At the PBEsol level, a nanosheet of Bi₂Te₃ (+0.5% biaxial strain in its plane) shows a ⟨dNN⟩ of 3.085 Å, a thickness excluding van der Waals radii of 7.465 Å, a d_min(Te–first shell) of 3.047 Å and a longest center-to-vertex distance in the Te coordination polyhedron of 3.233 Å.
At the r²SCAN level, In₃GaSbP₃ (R3m) (-1.5% biaxial strain in the (0001) plane, other dimensions held) (remark: without LO-TO splitting) shows a highest-frequency Γ mode without LO–TO splitting of 323 cm^-1.
At the PBE level, Zn₂SeTe (R3̄m) shows a DOS within ~0.2 eV of EF of 0.285 states/eV per atom and an average Fermi velocity of 5.755 10⁵ m/s.
According to LDA, Ni₄GeSi₃ (Pm) (+2.4% biaxial strain in the (001) plane) has a volume per atom of 12.0 Å³ per atom.
According to PBEsol, InBGaAl₂N₅ (R3m) has a calculated density of 4.959 g/cm³, a ⟨dNN⟩ of 1.820 Å, a length of lattice vector a of 3.102 Å, a length of lattice vector c of 38.50 Å and an average first-shell bond length around the N site of 1.915 Å.
At the r²SCAN level, InGa₄AlSb₆ (Cm) (remark: doubtful: the gap is so narrow that the bands may be inverted) shows a hole effective mass mh* harmonically averaged over directions of 0.061 m_0.
According to CHGNet 0.3.0 (machine-learned potential), hexagonal-diamond Ge has an elastic stiffness constant C44 of 5.76 GPa, a Poisson's ratio from the Hill-averaged bulk and shear moduli of 0.473, an empirically estimated Vickers hardness of 0.434 GPa, an aggregate compressional wave velocity VP of 3.317 km s⁻¹, an aggregate shear-wave velocity VS of 0.754 km s⁻¹ and a Debye temperature from elastic constants of 89.09 K. Measurements on Ge (Fd-3m) find a Poisson's ratio of 0.26 (296 K), a Knoop hardness of 7.65 GPa, a longitudinal speed of sound of 5.18 km/s (293 K) and a Debye temperature of 362 K (value at 0 K). Measurements on Ge (cubic, Fd-3m) find a transverse speed of sound of 3.207 km/s (0 K).
At the SCAN level, Ba₂NbTiO₆ (P4/mmm) (+2% biaxial strain in the (110) plane, other dimensions held) shows a DOS within ~0.2 eV of EF of 0.219 states/eV per atom.
According to MACE-MPA-0 (machine-learned potential), FeCoB (Fmmm) (-0.8% biaxial strain in the (100) plane) has an E_strain of 1.704 meV atom⁻¹ and a mean in-plane stress σ∥ (positive = tensile) of -3.907 GPa.
According to r2SCAN+rVV10, SiC (P6₃/mmc) (at 8 GPa) has a wavenumber of the lowest-lying optical phonon at the Brillouin zone centre (negative if imaginary) of 27.13 cm^-1.
At the PBEsol level, CuAl₃ (P3̄m1) shows an elastic stiffness constant C13 of 75.17 GPa, an elastic stiffness constant C33 of 151.6 GPa, an elastic stiffness constant C44 of 41.43 GPa, a Poisson's ratio from the Hill-averaged bulk and shear moduli of 0.330, an aggregate compressional wave velocity VP of 5.987 km s⁻¹ and an aggregate shear-wave velocity VS of 3.014 km s⁻¹.
At the HSE06@PBE level, MgGa₂GeN₄ (Pmm2) (-1% biaxial strain in the (001) plane) shows a theoretical band gap Eg of 2.35 eV.
According to PBEsol, Pd₂Au₃Cu₂Si₃ (P2/m) (-0.8% uniaxial strain along [010]) has a longest center-to-vertex distance in the Cu coordination polyhedron of 2.814 Å and an average transverse strain of 0.341 %.
According to LDA, θ-Al2O3 (C2/m) (+3% shear strain between [010] and [100]) has a theoretical band gap Eg of 4.74 eV. In experiments on unstrained Al2O3 (θ, C2/m), the band gap is 7.4 eV.
According to PBEsol, Ta₄Co₆RhCu (Cm) (-0.8% biaxial strain in the (100) plane) has a DOS within ~0.4 eV of EF of 1.258 states/eV per atom, a spin polarisation of the electronic states near the Fermi level of -8.17 %, a maximum local spin moment of 0.894 μ_B, an E_strain of 2.332 meV atom⁻¹ and a mean in-plane stress σ∥ (positive = tensile) of -3.718 GPa.
At the PET-OMat-S (machine-learned potential) level, Ni₁₂HgAl₃ (P4/mmm) (remark: without LO-TO splitting) shows a highest-frequency Γ mode without LO–TO splitting of 329 cm^-1.